B2AsP (P-4m2), periodic 4/4 multilayer | DFT-HSE06 | calculated density 4.225 g/cm^3 | average distance from each atom to its closest neighbor 2.006 Å | unit-cell parameter a 3.284 Å | lattice parameter c 18.59 Å | average distance from P to its 4 nearest neighbors 1.983 Å | average distance from As to its 4 nearest neighbors 2.040 Å
La2AgAuIn6 (P4mm), 1 + 1 superlattice | DFT-r2SCAN | calculated density 8.258 g/cm^3 | average distance from each atom to its closest neighbor 2.854 Å | unit-cell parameter a 4.615 Å | average distance from Au to its 5 nearest neighbors 2.736 Å | average distance from Ag to its 5 nearest neighbors 2.739 Å
PdPtSi (P63mc) | DFT-PBEsol | mean atomic volume 14.8 Å^3/atom
uranium copper nickel phosphide U2CuNiP4 (P-4m2), periodic 1/1 multilayer | DFT-r2SCAN (remark: doubtful) | mean atomic volume 16.6 Å^3/atom
ordered GeS0.25Se0.75 (Pm) | B3PW91 | theoretical band-gap energy 2.02 eV [observed: GeS0.25Se0.75 (alloy, Pnma): band gap = 1.27 eV (nanostructure, diffuse reflectance)]
sodium scandium sulfide NaScS2 (P3m1) | DFT-HSE06 | median energy of optical excitations 6.466 eV
Hf-Sc-Nb compound HfScNb2 (Cmm2) | vdW-DF2 | formation energy from the elements 0.10 eV per atom
MnPtS4 (C2/m) | DFT-HSE06 | total magnetic moment per atom 0.50 μ_B/atom
ordered Cd0.5Hg0.5As2 (F222) | PET-OMAD-S (machine-learned potential) | mean atomic volume 25.1 Å^3/atom
Cu-Au-Sn compound Cu5Au5Sn2 (P2_1), periodic 2/2 multilayer | DFT-HSE06 | mean density of states in a window of roughly ±0.4 eV centred on EF 0.229 states/eV per atom
ordered Cs0.5Na0.5ZnAs0.5P0.5 (Pm), periodic 2/2 multilayer | DFT-r2SCAN | electron effective mass 0.14 m_e
rubidium oxide RbO (Cmce) | rSCAN (remark: doubtful: it includes the strain energy of another functional's geometry) | formation energy from the elements -1.13 eV per atom [observed: Rb2O2 (Immm): formation enthalpy = -472 kJ/mol (298 K)]